Simulation summary

formula & space group & case & experiment & theory & remark & result \\
\hline
indium phosphide (110) surface & - & 16.6 Å thick film & electron affinity = 4.38 eV (single crystal, (110) face, photoelectric threshold minus gap) & PBE & - & EA 4.12 eV \\
indium (111) surface & Im$\bar{3}$m & 20.4 Å thick film & In (phase not stated): mean surface energy = 0.674 J/m² (high temperature, printed temperature unit doubtful) & r²SCAN & doubtful & surface formation energy 0.27 J m-2 \\
W$_2$MoS$_6$ & Cm & isolated sheet, 3L & - & AM05 & doubtful & EA 4.29 eV \\
ZrMoIr$_2$Si$_2$ (010) surface & Pmc2$_1$ & 14.5 Å thick film & - & LDA & doubtful: it includes the strain energy of another functional's geometry & surface formation energy 2.98 J m-2 \\
Ge3Si3N8 & Pm & - & - & SevenNet-l3i5 (machine-learned potential) & - & heat of formation -0.58 eV atom⁻¹ \\
SnSiGe2O8 & P-1 & - & - & r²SCAN & - & atomic volume 9.6 Å³ per atom \\
WSSe & P$\bar{3}$m1 & isolated sheet, 3L & - & LDA & doubtful & valence band maximum below the vacuum level 5.31 eV \\
rhombohedral chromium(III) chloride & R$\bar{3}$ & - & ordered moment = 2.86 μB (single crystal, for Cr, 5.5 K, single-crystal neutron diffraction) & r²SCAN & - & orientationally averaged effective hole mass (harmonic average) 2.780 m_e; maximum site-projected spin moment 2.956 Bohr magnetons \\